Computed values

compound & symmetry & system & functional & remark & work function Φ [eV] & measured \\
\hline
monoclinic SrAu$_{3}$Sn$_{2}$ (110) & C2/m, monoclinic & film 9.2 angstroms in thickness & HSE06 & - & 3.57 & - \\
orthorhombic Nb$_{2}$Ni$_{2}$GeSi (110) & Pmc2$_{1}$, orthorhombic & film 9.8 angstroms in thickness & vdW-DF-cx & - & 3.42 & - \\
rhombohedral Mg$_{4}$Ag$_{3}$Sn (11$\bar{2}$0) & R$\bar{3}$m, rhombohedral & film 4.7 angstroms in thickness & r2SCAN & - & 3.96 & - \\
Ag8Cu & P-1 & (001) surface, 12.2 Å film & HSE06 & - & 4.04 & - \\
rhombohedral In$_{3}$Se (10$\bar{1}$0) & R$\bar{3}$m, rhombohedral & film 6.8 angstroms in thickness & LDA & - & 4.22 & - \\
YScAs & P4/nmm & (100) surface, 8.1 Å film & LDA & - & 3.54 & - \\
ZrCoSi & Pnma & (100) surface, 12.8 Å film & r2SCAN+rVV10 & - & 4.85 & - \\
Ba2P & Fd-3m & (001) surface, 13.1 Å film & r2SCAN+D3(BJ)-ATM+SOC & - & 2.26 & - \\
BaGeAs & - & (11$\bar{2}$0) surface slab, ≈9 Å thick, As → Sb substitution at the outermost As sites & PBEsol & - & 3.29 & - \\
orthorhombic Ba$_{3}$Pd$_{2}$Ga$_{2}$ (010) & Immm, orthorhombic & film 9.8 angstroms in thickness & r2SCAN & - & 2.52 & - \\
B2 CaPd (110) & - & film 14.7 angstroms in thickness & PBEsol & - & 3.13 & - \\
cubic palladium diselenide (PdSe$_{2}$) & Pa$\bar{3}$, cubic & (010) surface plane, film 15.0 angstroms in thickness & HSE12 & - & 4.90 & PdSe2 (puckered pentagonal layered, Pbca): work function 4.88 eV (film, 20 layers, Kelvin probe force microscopy) \\
Ag4Zn2Ga5 & C2/m & (001) surface, 12.6 Å film & r2SCAN+SOC & - & 4.40 & - \\
monoclinic Co$_{5}$Pd$_{2}$ (100) & C2/m, monoclinic & film 8.4 angstroms in thickness & MGGAC & - & 4.61 & - \\
trigonal PtSbSe (11$\bar{2}$0) & P3m1, trigonal & film 7.8 angstroms in thickness & BEEF-vdW & - & 4.85 & - \\
orthorhombic TaRhGe (010) & Pnma, orthorhombic & film 3.8 angstroms in thickness & PBEsol & - & 4.55 & - \\
trigonal CoAuCuSn$_{3}$ (10$\bar{1}$0) & P$\bar{3}$m1, trigonal & film 10.6 angstroms in thickness & OFR2 & - & 4.32 & - \\
tetragonal Mg$_{3}$Au$_{2}$In (110) & P4/mmm, tetragonal & film 9.4 angstroms in thickness & v2-sregTM & - & 4.12 & - \\
MnN & I4/m & (110) surface, 10.5 Å film & PBEsol & - & 5.41 & - \\
tetragonal V$_{4}$Al$_{3}$ (100) & I4/mmm, tetragonal & film 4.7 angstroms in thickness & LDA & - & 3.86 & - \\
monoclinic Sr$_{3}$Cr$_{2}$O$_{8}$ (100) & C2, monoclinic & film 8.6 angstroms in thickness & PBEsol & - & 3.44 & - \\
tetragonal RaMnSbF (101) & P4/nmm, tetragonal & film 8.2 angstroms in thickness & HSE06 & not the ground state; doubtful & 1.65 & - \\
tetragonal Ba$_{3}$MgAg$_{2}$ (110) & P4/mmm, tetragonal & film 11.4 angstroms in thickness & HISS & - & 2.36 & - \\
tetragonal CaRh$_{2}$Ge$_{2}$ (100) & P4/nmm, tetragonal & film 8.4 angstroms in thickness & r2SCAN & - & 4.03 & - \\